DFT results

compound  space group  case  theory  remark  result  experimental value
Pb₂HfTiO₆  I4/m  -  HSE  -  calculated VBM–CBM gap 3.44 eV  -
indium  P6₃/mmc  (0001) slab, 13.8-Å-thick slab  PET-OMAD-S (machine-learned potential)  -  surface energy 0.39 J/m^2  In (I4/mmm): mean surface energy 0.6 J/m²
LaCu₂Si₂  I4/mmm  (100) slab, 6.2-Å-thick slab  r²SCAN  -  surface energy 1.56 J/m^2  -
ordered Ga₀.₅Al₀.₅Bi  P3m1  (112̄0) slab, 4.5-Å-thick slab  SevenNet-l3i5 (machine-learned potential)  -  surface energy 0.31 J/m^2  -
ZnSiS₃  Cc  -  MACE-MPA-0 (machine-learned potential)  -  bulk modulus K 39 GPa  -
CdSbS₂Br  C2/m  substitutional Si impurity at the Sb site, 25% Si doping  PBE+D3(BJ)  doubtful  calculated largest energy gap near the Fermi level 0.403 eV  -
RhCo  R3̄m  (112̄0) slab, 5.3-Å-thick slab  GGA-PBE  -  surface energy 2.20 J/m^2  -
BiPd  P6₃/mmc  (112̄0) slab, 6.5-Å-thick slab  GGA-PBE  -  work function φ 4.35 eV  -
ordered Cs₀.₅Na₁.₅O  C2/m  -  GGA-PBEsol  -  cell volume per atom 19.3 Å³ per atom  -
thallium iodide  Cmcm  atomically thin sheet, 3-layer-thick film  HSE06@PBE  -  electron affinity (EA) 2.76 eV  TlI (Cmcm): electron affinity 3 eV (p-type)
HfZr2N3  P-3m1  -  GGA-PBE  -  density of states within about 0.4 eV of the Fermi energy 0.305 states/eV per atom  -
ordered Zr₀.₅Ti₀.₅O₂  I4̄m2  (100) slab, 5.9-Å-thick slab  GGA-PBEsol  -  calculated VBM–CBM gap 2.51 eV  bulk Zr0.5Ti0.5O2 (alloy, Pbcn): band gap 3.65 eV (diffuse reflectance at room temperature)
Ca₂F₃Br  R3m  -  GGA-PBEsol  -  highest Γ-point phonon frequency of the simulation cell 377.3 cm⁻¹  -
NaLiMg₂V₂O₈  Amm2  -  CHGNet 0.3.0 (machine-learned potential)  -  cell volume per atom 11.9 Å³ per atom  -
Sr2SeS  P4/mmm  (110) surface, 15.5 Å film  DFT-LDA  doubtful: it includes the strain energy of another functional's geometry  surface energy 0.55 J/m^2  -
ZrPtSi  Pnma  (001) slab, 7.6-Å-thick slab  GGA-PBE  -  work function φ 3.88 eV  -